Simulation summary

monoclinic Y₂(CN₂)₃ (C2/m, #12) | DD-RSH-CAM with spin-orbit coupling | calculated electronic band gap: 4.54 eV
Ga11TiSe30 (P1) | r²SCAN+rVV10 | calculated electronic band gap: 1.01 eV
Ag16Hg7RuSi8O32 (P1) | hybrid DFT (HSE06) | calculated electronic band gap: 0.00 eV
monoclinic CsTl₃Se₂ (C2/m, #12) | hybrid DFT (HSE06) | calculated electronic band gap: 1.15 eV
rhombohedral La₂Al₁₇ (R3̄m, #166) | DFT-PBEsol | calculated electronic band gap: 0.00 eV
tetragonal ordered SrTe₀.₅S₀.₅ (P4/mmm, #123) | hybrid DFT (HSE06) | calculated electronic band gap: 2.72 eV
monoclinic Cs₃InO₃ (P2₁/c, #14) | an optimally tuned hybrid with spin-orbit coupling | calculated electronic band gap: 4.46 eV
CdGaPS (Pca21) | hybrid DFT (HSE06) | calculated electronic band gap: 2.33 eV
rhombohedral Sc₁₆HfGe₁₅O₅₆ (R3̄m, #166) | hybrid DFT (HSE06) | calculated electronic band gap: 5.48 eV
trigonal Zn₃SeS₂ (P3m1, #156) | DD-RSH-CAM with spin-orbit coupling | calculated electronic band gap: 3.19 eV
Ba16BiAl31O64 (P1) | DFT (r2SCAN) | calculated electronic band gap: 3.92 eV
hexagonal Mg₃BN₃ (P6₃/mmc, #194) | hybrid DFT (HSE06) | calculated electronic band gap: 2.56 eV
Al5O7(OH) (P63mc) | hybrid DFT (HSE06) | calculated electronic band gap: 6.99 eV
TbCu3Te3 (Pnnm) | hybrid DFT (HSE06) (remark: 4f levels left out) | calculated electronic band gap: 0.91 eV
orthorhombic Bi₂O₂(TeO₃) (Aem2, #39) | r²SCAN+D4 | calculated electronic band gap: 2.59 eV; vs experimental value: band gap 3.21 eV
monoclinic Cu₂MgIn₂S₅ (Cm, #8) | DD-r²SCANH with spin-orbit coupling | calculated electronic band gap: 1.37 eV